First-principles data

At the HSE level, AlAs$_3$Ga$_4$P$_2$ (R3m) ((0001) plane strained biaxially by -1.5%) shows a calculated bandgap of 1.82 eV.
At the PBEsol+DMFT level, 2H-MoTe2 (P63/mmc) shows a largest screened d-shell local moment in the paramagnetic phase of 0.019 μB and an instantaneous d-shell moment (maximum over sites) of 1.787 μB.
At the r²SCAN level, O$_6$Ta$_2$Zn (P4$_2$/mnm) (+1.5% [001] uniaxial strain) shows a cell parameter a of 4.714 Å, a c-axis length of 9.327 Å, a density of 8.384 g/cc, a mean nearest-neighbour (NN) spacing of 1.994 Å, a smallest first-neighbour distance of oxygen of 1.978 Å and a maximum distance from O to its first-shell neighbors of 2.145 Å.
At the PBEsol0 level, LaNbO4 (I41/amd) shows a calculated bandgap of 6.45 eV. When LaNbO4 (monoclinic fergusonite, C2/c) is measured, the band gap is 4.35 eV (powder, UV-vis diffuse reflectance).
According to BEEF-vdW, CScSeY (P$\bar{3}$m1) has a density of states N(E) averaged over approximately E$_F$ ± 0.2 eV of 0.066 states/eV per atom.
According to r²SCAN, Br$_2$Cl$_4$Cs$_2$S (I4/mmm) has a static dielectric constant of 7.5.
According to B3LYP, Al$_2$As$_2$Cs$_2$S (C2/m) (at a pressure of 2 GPa) has a mean atomic volume of 29.3 Å^3/atom.
At the PET-OMAD-S (machine-learned potential) level, Al2HF5 (C2) shows a VRH shear modulus G of 54.89 GPa, a Hill Young's modulus E$_H$ of 114.6 GPa, a frequency of the highest optical mode at Γ in the computed cell of 1769 1/cm, a mixing energy relative to AlH$_3$ and AlF$_3$ in the R$\bar{3}$c structure of 15.49 meV atom⁻¹, a Voigt-Reuss-Hill Poisson ratio ν$_{VRH}$ of 0.044 and a longitudinal sound speed in the polycrystalline material of 6.340 km/s.
According to r²SCAN, hcp Ru (P63/mmc) has a mean atomic volume of 13.5 Å^3/atom. In the lab, Ru (P63/mmc) shows a volume of 13.55 Å³/atom (diffraction).
According to HSE06+BSE, beta-GeO$_8$P$_2$Sr (+1% [010] uniaxial strain) has a binding energy of the lowest zero-momentum exciton of 1.222 eV and a BSE refractive index at 589 nm of 1.748.
At the HISS level, CaInSiH (P3m1) shows a bulk elastic modulus of 49 GPa.
At the GGA-PBEsol level, AsLuNbO$_8$Y (I$\bar{4}$m2) shows a bulk elastic modulus of 138 GPa.